Computed values

Y3CuGa2Al3 in P-62m was studied in BLYP, where its energy of formation equals -0.61 eV/atom.
half-Heusler RuVSb in F4̄3m was studied in GGA-PBEsol, where its volume equals 17.8 Å³/atom.
Pb₅SrSi₂Cl₄ in C2/m was studied in r²SCAN, where its density of states within about 0.4 eV of the Fermi level equals 0.165 states/eV per atom and its highest zone-centre vibration of the computed cell equals 311.6 cm⁻¹.
HgSn₃Pb₂Se₆ in Cm was studied in rVV10 (remark: doubtful: it includes the strain energy of another functional's geometry), where its energy of formation equals -0.42 eV/atom.
Within HSE, Zn₅Mo in Cmmm is found to have a calculated band gap of 0.00 eV.
Within mBEEF, TlMgNaF₄ in I4mm is found to have a volume of 15.6 Å³/atom.
Within HSE, Ta₂TiC₂ in Immm is found to have a bulk modulus of 234 GPa.
YIr3B2 in P6/mmm was studied in AM05 (remark: doubtful: it includes the strain energy of another functional's geometry), where its energy of formation equals -0.69 eV/atom.
AlSr₂AsO₆ in Fm3̄m (uniaxial [111] strain of +2%) was studied in HSE03, where its calculated smallest direct gap equals 2.786 eV.
RbAsS2 in Cc was studied in SevenNet-0 (machine-learned potential), where its energy of formation equals -0.67 eV/atom.
cubic spinel Zn2GeO4 in Fd-3m was studied in RS-DDH, where its calculated band gap equals 4.10 eV. As measured, Zn2GeO4 (R-3) has a band gap of 4.4 eV (powder, diffuse reflectance).
W₅AlTa₄ in P4/mmm ((001)-plane biaxial strain: -1%) was studied in EAM (force field) (remark: without LO-TO splitting), where its top optical phonon equals 274 cm-1.
Within MN12-L, rhombohedral AlBiO₃ in R3c is found to have a calculated smallest direct gap of 3.581 eV.
Within PET-OMat-S (machine-learned potential), CuAsTe in P3̄m1 is found to have a bulk modulus of 56 GPa.
Hf₂ZrSSe₅ in P3m1 (uniaxial [112̄0] strain of -0.5%) was studied in rVV10, where its energy relative to the unstrained cell equals 0.213 meV/atom and its uniaxial stress, positive in tension equals -0.538 GPa.
SrBaCl₂Br₂ in P4mm was studied in TPSS (remark: doubtful: it includes the strain energy of another functional's geometry), where its energy of mixing from SrClBr and BaClBr in the P4/nmm structure equals 6.053 meV/atom.